Computed values

Compound & Symmetry & System & Method & Remark & Result & lab value \\
\hline
LaFeSi (lanthanum iron silicide) & No. 129 & neutral interstitial iron, 24 atoms per supercell, pure elements as reference & DFT (PBEsol) & - & defect formation energy 1.67 eV & - \\
Ca12Ge3O4Si & No. 25 & - & DFT (PBEsol) & - & enthalpy of formation -1.61 eV/atom & - \\
MoRe3S4Te4 & No. 160 & sulfur-site chlorine (next to 3 Re), 1 out of 8 & r2SCAN meta-GGA & - & near-Fermi-level density of states (DOS, window half-width ≈ 0.4 eV) 0.183 states/eV per atom & - \\
zinc-blende GeSi & - & - & GFN1-xTB (tight binding) & - & average volume per atom 23.1 Å³/atom & - \\
BaIPZr & No. 160 & (11-20) facet, 6.1 Å thick layer & DFT (PBE) & - & near-Fermi-level density of states (DOS, window half-width ≈ 0.2 eV) 0.682 states/eV per atom & - \\
cubic F6K2Si & - & - & DFT (PBEsol) & - & enthalpy of formation -3.19 eV/atom & formation enthalpy = -2956 kJ/mol (298 K) \\
W2MoSi6 (tungsten molybdenum silicide) & No. 21 & (001) facet, 19.8 Å thick layer & DFT-LDA & - & electron work function 4.48 eV & - \\
ScYN2 & P4/mmm & - & DFT (PBEsol) & - & calculated energy separation between the highest filled and lowest empty states 0.000 eV & - \\
CoAl & R-3m & - & DFT (PBE) & - & near-Fermi-level density of states (DOS, window half-width ≈ 0.2 eV) 0.906 states/eV per atom; average vF 3.345 10⁵ m/s; spin polarisation near the Fermi level -38.56 %; largest local magnetic moment (spin contribution) 0.710 Bohr magnetons & - \\
HfTa2C3 (hafnium tantalum carbide) & No. 139 & neutral tantalum on the hafnium site, 30 atoms per supercell, pure elements as reference & r2SCAN meta-GGA & - & defect formation energy 0.87 eV & - \\
Ta2NbC3 (tantalum niobium carbide) & No. 71 & (001) facet, 4.7 Å thick layer & DFT (PBEsol) & - & surface energy σ 3.83 J m⁻² & - \\
rhombohedral GeSe & - & 2D sheet, thickness 1 layer & rev-vdW-DF2 & - & cleaving energy 0.49 J m⁻² & - \\
fcc Co & - & (001) facet, 12.1 Å thick layer & DFT (PBEsol) & - & electron work function 4.81 eV & Co (fcc, Fm-3m): work function = 5 eV \\
CaPd2As2 & I4/mmm & - & SCAN & - & near-Fermi-level density of states (DOS, window half-width ≈ 0.2 eV) 0.370 states/eV per atom & - \\
In2PSb & No. 166 & (11-20) facet, 4.0 Å thick layer & DFT (PBE) & - & surface energy σ 0.36 J m⁻² & - \\
Al3InN4 (aluminum indium nitride) & No. 8 & (010) facet, 8.0 Å thick layer & DFT (PBEsol) & - & CBM depth below vacuum 3.86 eV & - \\
Au-Zn compound AuZn & No. 194 & neutral gold on the zinc site, 32-site supercell & DFT (PBEsol) & - & mean radial shift ⟨Δr⟩ of the defect's first neighbours (negative if inward) 0.106 Å; maximum displacement of a host atom from its unrelaxed position 0.115 Å & - \\
ZrTiS6 & - & sheet & r2SCAN meta-GGA & - & mh* (harmonic average over directions) 0.486 m_0; mean 2D Young's modulus 91.00 N/m; enthalpy of mixing from the two-dimensional end members TiS3 and ZrS3 of the same structure type 16.70 meV per atom & - \\
CdHgZnSe3 (cadmium mercury zinc selenide) & No. 156 & (11-20) facet, 10.5 Å thick layer & r2SCAN meta-GGA & - & ionization energy 5.77 eV & - \\
Pt-Rh compound Pt5Rh3 & No. 139 & neutral vacant platinum site (next to 8 Pt and 4 Rh), 32-atom simulation cell, Pt-rich chemical potentials & DFT (PBEsol) & - & defect formation energy 1.16 eV & - \\
w-InN & - & (10-10) facet, 12.3 Å thick layer & DFT (PBE) & - & ionization energy 5.09 eV & - \\
Pb3SnTi2O9 (lead tin titanium oxide) & No. 1 & neutral vacant lead site (3-fold site), 45-site supercell & r2SCAN meta-GGA & - & mean radial shift ⟨Δr⟩ of the defect's first neighbours (negative if inward) 0.140 Å; maximum displacement of a host atom from its unrelaxed position 0.472 Å & - \\
β-Ge3N4 & P63/m & (0001) surface, 7.7 Å film & PBEsol+D3 & - & ionization energy 5.97 eV & - \\
SnBeS2 (tin beryllium sulfide) & No. 8 & 2D sheet, 3 monolayers & PBE+D3(BJ) & - & nearest-neighbor distance averaged over all atoms 2.207 Å; vertical distance between the top and bottom atoms 11.74 Å; mean interlayer distance 4.460 Å & - \\
Pt-Pd-Ni compound PtPdNi2 & No. 47 & (110) facet, 4.3 Å thick layer & DFT-LDA & - & net magnetization 0.54 Bohr magnetons per atom & - \\
InGaTe2 (indium gallium telluride) & No. 6 & - & DFT (PBEsol) & - & unit-cell edge length a 7.308 Å; unit-cell edge length b 4.306 Å; lattice parameter c 10.24 Å; angle between the a and c axes of the conventional cell 90.59 degrees & - \\
Mo2SSeTe2 & - & 2D sheet & DFT (PBE) & doubtful & ionization energy 4.61 eV & - \\
SnO2 (tin oxide) & No. 154 & (0001) facet, 14.6 Å thick layer & DFT (PBE) & - & calculated direct band gap 1.803 eV & bulk SnO2 (P42/mnm): band gap = 3.3 eV (powder, diffuse-reflectance absorption edge) \\
rock-salt SbSn & - & (001) facet, 6.1 Å thick layer & DFT (PBEsol) & - & electron work function 4.50 eV & - \\
tolbachite (Cl2Cu) & No. 12 & 2D sheet, 3 monolayers & r²SCAN+D3(BJ) & - & CBM depth below vacuum 6.36 eV & - \\
LiGaS2 & R3m & (11-20) surface, 3.6 Å film & HSE06@PBE & - & calculated band-gap energy 4.29 eV & bulk LiGaS2 (Pna21): band gap = 3.93 eV (300 K, optical absorption) \\
W-Co-Ir compound W6CoIr & No. 200 & - & DFT (PBE) & - & average volume per atom 15.4 Å³/atom & - \\